crystal & space group & case & functional & remark & result & lab value \\
\hline
In2 Ni1 O6 Sn1 & R3, no. 146 & - & DFT-r2SCAN & - & computed maximum gap around the Fermi energy 1.212 eV; computed energy separation between the highest filled and lowest empty states 1.212 eV & - \\
rhombohedral LaAlO3 & R-3c & Ta substituting for Al, 1 in 8 & DFT-PBEsol & - & net spin magnetic moment per cell 2 μ_B & - \\
Ge1 Mg1 Y1 & I4/mmm, no. 139 & Sn-on-Ge substitution (Sn$_\text{Ge}$), site fraction 1/10 & PET-MAD-S 1.6 (machine-learned potential) & - & substitutional energy 0.36 eV & - \\
Nb2FePtSn2 & I-42d & - & DFT-PBEsol & - & hole conductivity effective mass (directional harmonic mean) 1.114 m_0; Voigt–Reuss–Hill shear modulus 70.41 GPa; Hill-averaged Young's modulus 186.1 GPa; second-order elastic constant C$_{11}$ 276.0 GPa; second-order elastic constant C$_{12}$ 128.1 GPa; second-order elastic constant C$_{13}$ 118.9 GPa & - \\
Mo5 Ta2(10$\bar{1}$1) surface & R$\bar{3}$m, no. 166 & film thickness 3.8 Å & r2SCAN+SOC & - & electron work function 4.08 eV & - \\
Cd4 S4 Se1 Zn1 & P1, no. 1 & - & DFT-r2SCAN & - & ΔE$_f$ -0.81 eV per atom & - \\
Ge4 Mo1 Ti1 & C2/m, no. 12 & Sc-on-Ti substitution (Sc$_\text{Ti}$), site fraction 1/6 & DFT-r2SCAN & - & substitutional energy 0.22 eV & - \\
O9 Pb3 Sn1 Ti1 Zr1 & Cm, no. 8 & - & LAK & doubtful & effective mass of electrons 0.91 m_0 & - \\
Nb1 Ni2 Si4 Ta3 & Cm, no. 8 & - & r2SCAN+rVV10 & - & ΔE$_f$ -0.73 eV per atom & - \\
Hf2 S1 Se9 Zr3 & Cm, no. 8 & - & HSE06+D3(BJ) & doubtful: it includes the strain energy of another functional's geometry & energy of mixing ΔE$_{mix}$ (reference states: Hf$_5$SSe$_9$ and Zr$_5$SSe$_9$, both in space group Cm) -0.232 meV atom⁻¹ & - \\
Ba4Cu8Te5Se3 & Pm & - & DFT-HSE06 & doubtful: it includes the strain energy of another functional's geometry & energy of mixing ΔE$_{mix}$ (reference states: BaCu$_2$Te$_2$ and BaCu$_2$Se$_2$, both in space group Pnma) 5.895 meV atom⁻¹ & - \\
FeB & Cmcm & As substituting for Fe, 1 in 12 & DFT-HSE06 & - & average DOS within approximately ±0.4 eV of the Fermi level 0.232 states/eV per atom; degree of spin polarisation around E$_F$ -31.11 %; net spin magnetic moment per cell 30.19 μ_B; highest spin moment of any atom 3.002 μ_B & - \\
Au2 Ga2 Sb1(0001) surface & P6$_3$/mmc, no. 194 & film thickness 19.2 Å & MGGAC & - & electron work function 4.31 eV & - \\
Mg14 Ni1 Sn1 & P$\bar{6}$m2, no. 187 & neutral Mg monovacancy (V$_\text{Mg}$) (next to 10 Mg and 2 Sn), 32-atom supercell & DFT-PBEsol & - & average nearest-neighbor outward relaxation at the defect site -0.038 Å; maximum host-atom displacement Δr$_{max}$ 0.131 Å & - \\
Ni3 Pd1 Sc4(10$\bar{1}$0) surface & R$\bar{3}$m, no. 166 & film thickness 5.2 Å & DFT-PBEsol & - & E$_{surf}$ 1.58 J m-2 & - \\
ordered Mg$_{0.2}$Zn$_{0.8}$O & Immm, no. 71 & Ga-on-Zn substitution (Ga$_\text{Zn}$) (site 1 of 2), site fraction 1/20 & DFT-HSE06 & - & computed maximum gap around the Fermi energy 2.798 eV; computed energy separation between the highest filled and lowest empty states 0.000 eV & Mg0.2Zn0.8O (wurtzite, P63mc): band gap = 3.58 eV (film, 300 K, UV-Vis transmittance and reflectance) \\